DFT results

C15 ZrFe2 in Fd-3m, No. 227
functional: revPBE
elastic stiffness c33: 216 GPa
elastic stiffness c44: 83.8 GPa
elastic stiffness c66: 83.8 GPa

Cu3SbSe4 in I-42m
functional: vdW-DF2
elastic stiffness c33: 59.2 GPa
elastic stiffness c44: 20.9 GPa
elastic stiffness c66: 19.2 GPa

rock-salt EuSe in Fm-3m
functional: vdW-DF3-opt2
elastic stiffness c33: 135 GPa
elastic stiffness c44: 22.7 GPa
elastic stiffness c66: 22.7 GPa
measured: C44 22.8 GPa (cubic, 77 K)

B1 zirconium carbide
functional: r2SCANh
elastic stiffness c33: 484 GPa
elastic stiffness c44: 173 GPa
elastic stiffness c66: 173 GPa
measured: C44 159.3 GPa (rock salt, single crystal)

rock-salt zirconium nitride
functional: PBE0
elastic stiffness c33: 587 GPa
elastic stiffness c44: 130 GPa
elastic stiffness c66: 130 GPa
measured: C44 138 GPa (295 K, neutron scattering)

wulfenite (lead molybdate)
functional: DFT (PBEsol)
elastic stiffness c33: 95.6 GPa
elastic stiffness c44: 25.5 GPa
elastic stiffness c66: 40.2 GPa
measured: C33 95.2 GPa (experiment of Gabrielyan 1975), C44 26.7 GPa (single crystal), C66 33.7 GPa (single crystal)

monoclinic CaTiSiO5 (calcium titanium silicate) in C2/c, No. 15
functional: optB88-vdW
elastic stiffness c33: 243 GPa
elastic stiffness c44: 49.9 GPa
elastic stiffness c66: 64.0 GPa

hexagonal SrIn2As2 in P6_3/mmc, No. 194
functional: MS2
elastic stiffness c33: 92.1 GPa
elastic stiffness c44: 29.0 GPa
elastic stiffness c66: 33.4 GPa

BN in F-43m
functional: r2SCAN+D4
elastic stiffness c33: 832 GPa
elastic stiffness c44: 474 GPa
elastic stiffness c66: 474 GPa
measured: C44 480 GPa (cubic)

jacobsite (manganese ferrite)
functional: DFT (PBE)
elastic stiffness c33: 197 GPa
elastic stiffness c44: 65.7 GPa
elastic stiffness c66: 65.7 GPa

jamesonite Pb4FeSb6S14
functional: r2SCANh
elastic stiffness c33: 47.5 GPa
elastic stiffness c44: 19.7 GPa
elastic stiffness c66: 10.5 GPa

NaCl-type lithium bromide
functional: vdW-DF-cx
elastic stiffness c33: 53.8 GPa
elastic stiffness c44: 19.9 GPa
elastic stiffness c66: 19.9 GPa
measured: C44 19.1 GPa (rock salt, single crystal)